Calculated properties

rock-salt lead(II) selenide / B3LYP / cell volume per atom: 31.2 Å³/atom [measured: volume 28.67 Å³/atom (298 K, diffraction)]